We ran PBEsol on CuMg4As3 (P-6m2) and found that its lattice parameter a is 4.383 angstrom, its c lattice constant is 10.12 angstrom, its density ρ is 3.804 g cm⁻³, its average nearest-neighbor distance is 2.643 angstrom, its distance from arsenic to the closest atom in its first coordination shell is 2.530 angstrom and its maximum distance from As to its first-shell neighbors is 2.662 angstrom.
We ran MACE-MPA-0 (machine-learned potential) on trigonal La3 O6 Sc1 (P3m1) and found that its atomic volume is 15 Å3/atom.
When Hf3W3Si2C4 (P3m1) is calculated with SevenNet-l3i5 (machine-learned potential), the atomic volume is 13 Å3/atom.
We ran rSCAN on monoclinic Ir1 Ni3 Si4 (Pm) ((010) in-plane biaxial strain of +1.5%, no out-of-plane cell relaxation) and found that its density of states within about 0.2 eV of the Fermi energy is 0.259 states/eV per atom.
When trigonal Ag1 Se2 Y1 (P3m1) is calculated with PBEsol, the calculated energy band gap is 0.7 eV.
When a sheet of Sn3GeSe4 is calculated with r2SCAN (remark: doubtful), the ionization potential (IP) is 4.7 eV.
We ran r²SCAN+D3(BJ) on tetragonal Ge1 O2 (I-4m2) and found that its calculated energy band gap is 4.2 eV. Experimentally, Ge1 O2 (rutile, P42/mnm) has a band gap of 4.68 eV.
When an ultrathin sheet of ordered InSe₀.₅S₀.₅ is calculated with AM05 (remark: doubtful), the conduction band minimum below the vacuum level is 4.2 eV.
We ran PBE on VTaGe4 (Pmc21) (+2% uniaxial strain along [001]) and found that its density of states within about 0.4 eV of the Fermi energy is 0.570 states/eV per atom.
We ran HSE06@PBE on rhombohedral K1 N2 O8 Sb1 (R-3) and found that its calculated min. direct gap is 4.007 eV.
When tetragonal Bi1 Li1 O6 Sn2 (P4/mmm) is calculated with PBE, the E_f is -1.3 eV/atom.
When TiMoH (Cm) (-2.4% biaxial strain in the (100) plane) is calculated with PBE, the lattice parameter a is 4.915 angstrom, the lattice constant b is 3.071 angstrom, the c lattice constant is 4.466 angstrom, the density ρ is 7.183 g cm⁻³, the average nearest-neighbor distance is 1.857 angstrom and the distance from titanium to the closest atom in its first coordination shell is 1.891 angstrom.
We ran PW91 on tetragonal As3 Ba2 P1 Pd4 (P4mm) (remark: doubtful: it includes the strain energy of another functional's geometry) and found that its E_f is -0.8 eV/atom.
We ran LDA on rhombohedral Al1 B2 In1 N4 (R3m) and found that its effective mass of electrons is 0.45 m0.
We ran LDA on rhombohedral O3 Si1 Zn1 (R32) (+1.2% axial strain in the [0001] direction) and found that its atomic volume is 9 Å3/atom. As measured, unstrained O3 Si1 Zn1 (C2/c) has a volume of 11.05 Å³/atom (diffraction).
When an ultrathin sheet of Br1 In1 is calculated with PBEsol, the calculated min. direct gap is 2.227 eV.